[HSE06@PBE] demicheleite-(Br) (bismuth sulfobromide): theoretical direct band gap = 2.761 eV; vs experiment: BiSBr (Pnma): smallest direct gap 2.25 eV (nanostructure, optical absorption)